Calculated properties

## RbScSnBr<sub>6</sub> (space group P312, No. 149)
HSE03 results
calculated bandgap energy: 3.48 eV

## Si<sub>2</sub>S<sub>3</sub>Se (space group P1, No. 1)
HSE06+D3(BJ) results
calculated bandgap energy: 3.38 eV

## WC-type MoN (space group P-6m2)
PBEsol+DMFT results
calculated bandgap energy: 0.00 eV
observed: MoN (phase not stated): band gap 0 eV (a metal, no gap)

## ScBiS<sub>2</sub> (space group C2/c, No. 15)
HISS results
calculated bandgap energy: 0.00 eV

## AgAuS (space group P21/m), +2% biaxial strain in the (100) plane
vdW-DF-cx results
calculated bandgap energy: 0.21 eV

## LaHf<sub>2</sub>Ga<sub>2</sub> (space group I4/mmm, No. 139)
DFT-HSE06 results
calculated bandgap energy: 0.00 eV

## Sn<sub>2</sub>SiGe<sub>2</sub> (space group Imm2, No. 44)
optB88-vdW results
calculated bandgap energy: 0.00 eV

## Al<sub>2</sub>NP (space group Pmn2<sub>1</sub>, No. 31), on the lattice of Ga2NP
DFT-HSE06 results
calculated bandgap energy: 1.03 eV

## Cr3Si-type V<sub>3</sub>Pt, +1.6% biaxial strain in the (001) plane
DFT-HSE06 results
calculated bandgap energy: 0.00 eV
observed: unstrained V3Pt (Pm-3n): band gap 0 eV (a metal, no gap)

## HfSeS (space group P-3m1, No. 164), 2 + 2 superlattice
CAM-B3LYP results
remark: doubtful: differences from other cells or methods may come from unequal k-meshes, smearings or other settings
calculated bandgap energy: 4.08 eV

## La2Rh3Au (space group R-3m), on the lattice of La2Rh3Ni
DFT-HSE06 results
calculated bandgap energy: 0.00 eV

## germanium carbide (GeC) (space group Iba2, No. 45)
DFT-PBEsol results
calculated bandgap energy: 0.00 eV

## RbBe4As3 (space group P4/mmm)
mBJ results
calculated bandgap energy: 1.15 eV

## FePdPt<sub>2</sub> (space group P4/mmm, No. 123)
DFT-PBEsol results
calculated bandgap energy: 0.00 eV

## KLiCdSe<sub>2</sub> (space group I-4m2, No. 119)
r2SCAN0 results
calculated bandgap energy: 3.29 eV

## GdTeF (space group P4/nmm, No. 129)
r2SCAN+SOC results
calculated bandgap energy: 0.26 eV